Computed values

[optB86b-vdW] In2Te3 in P-3m1: volume = 34.4 Å³/atom; vs lab value: In2Te3 (F-43m): volume = 35.18 Å³/atom (diffraction)
[r2SCAN+rVV10] Al2BiS4 in P4/nnc, #126: volume = 24.0 Å³/atom